AlB2-type HfB2 (space group P6/mmm) / MS2 / volume per atom: 10 Å^3/atom [measured: volume 9.90 Å³/atom (diffraction)]
AIS (space group Aem2) / SevenNet-l3i5 (machine-learned potential) / volume per atom: 26 Å^3/atom [measured: AgInS2 (R-3m): volume 19.76 Å³/atom (diffraction)]
HgMgSe2 (space group P3m1) / AM05 / volume per atom: 28 Å^3/atom
SiGe (space group R-3m), (11-20) plane strained biaxially by -1% / MACE-MPA-0 (machine-learned potential) / volume per atom: 21 Å^3/atom
HfPtSe4 (space group P-3m1), -0.75% biaxial strain in the (0001) plane / rev-vdW-DF2 / volume per atom: 23 Å^3/atom
GaAuLi2 (space group F-43m), at a pressure of 10 GPa / PET-OMAD-S (machine-learned potential) / volume per atom: 13 Å^3/atom [measured: GaAuLi2 (F-43m) at ambient pressure: volume 14.81 Å³/atom (diffraction)]
GaSc2YN4 (space group C2/m), under uniaxial strain of -3.6% in the [001] direction / PBEsol / volume per atom: 12 Å^3/atom
Al4In2NSb5 (space group P3m1), at a pressure of 1.5 GPa / LDA / volume per atom: 26 Å^3/atom